| Formula | Symmetry | Case | expt. | Method | Result |
|---|---|---|---|---|---|
| ordered InTe₀.₅Se₀.₅ | P3̄m1 | neutral In self-interstitial (Inᵢ), 32-atom cell | - | r2SCAN+D4 | calculated widest DOS gap near the Fermi level EF 0.681 eV; calculated E_LUMO − E_HOMO 0.000 eV |
| Hf₁₀NiPd | C2/m | - | - | PBEsol | cell volume per atom 19.8 Å³/atom |
| La₄Ti₃O₁₂ | R3̄ | S atom occupying an O lattice site (S_O) (4-fold site), 1 in 24 | La4Ti3O12 (R-3): optical gap 3.9 eV (at an unstated temperature, from a diffuse-reflectance Tauc plot, on a powder) | DD-PBE0 | calculated widest DOS gap near the Fermi level EF 3.605 eV; calculated E_LUMO − E_HOMO 3.605 eV |
| La₆CoZn₂ | P6̄2m | - | - | optB88-vdW | density of states within about 0.4 eV of the Fermi energy 1.281 states/eV per atom |